How well do first-principles methods describe Eu2Cu(SO4)2(OH)4 (P21/c)?

### Volume
| source | value | notes |
|---|---|---|
| r2SCAN | 11.1 Å³/atom | calculated |
| r2SCAN+U | 11.05 Å³/atom | calculated |
| measured | 10.97 Å³/atom | 293 K, diffraction |